Benchmark for C7H5I2O2Re (C2/m)

Volume
- measured: 15.91 Å³/atom (293 K, diffraction)
- calculated, r²SCAN+rVV10: 15.21 Å³/atom